half-Heusler TiPtGe in F-43m, neutral Pt-on-Ti antisite, 24-atom cell, from the pure elements by r²SCAN (remark: doubtful: it includes the strain energy of another functional's geometry) => formation energy 4.23 eV
NaSbTe2 in R-3m by GGA-PBEsol => volume 30.9 Å³/atom
NaLi6Sc in R-3m, Zn substituting for Li (next to 4 Li, 1 Na and 3 Sc), 1 in 24 by GGA-PBEsol => lattice constant a 4.950 Å, lattice constant c 24.71 Å, mean distance from the doped site to its 8 nearest neighbours 2.842 Å, change in volume per atom -1.560 %
Sn2GeZnO4 in Pm, two-dimensional structure, 2 layers by rVV10 => computed band gap 1.40 eV
TiTaNbC3 in P3m1, P substituting for C (next to 3 Ta and 3 Ti), 8.33% P by GGA-PBEsol => density of states within about 0.4 eV of the Fermi level 0.339 states/eV per atom
SnGeSi(11-20) surface in P3m1, 4.2 Å film, hydrogen-capped by r²SCAN => electron affinity 2.93 eV
L10 NiFe in P4/mmm by WC => magnetic moment 1.56 μB/atom [observed: Fe0.5Ni0.5 (alloy, Fm-3m): saturation moment per atom = 1.65 μB (magnetisation)]
Al4InP3As2(010) surface in Cm, 8.0 Å film by PBE+D4 (remark: doubtful: it includes the strain energy of another functional's geometry) => surface energy 0.96 J/m2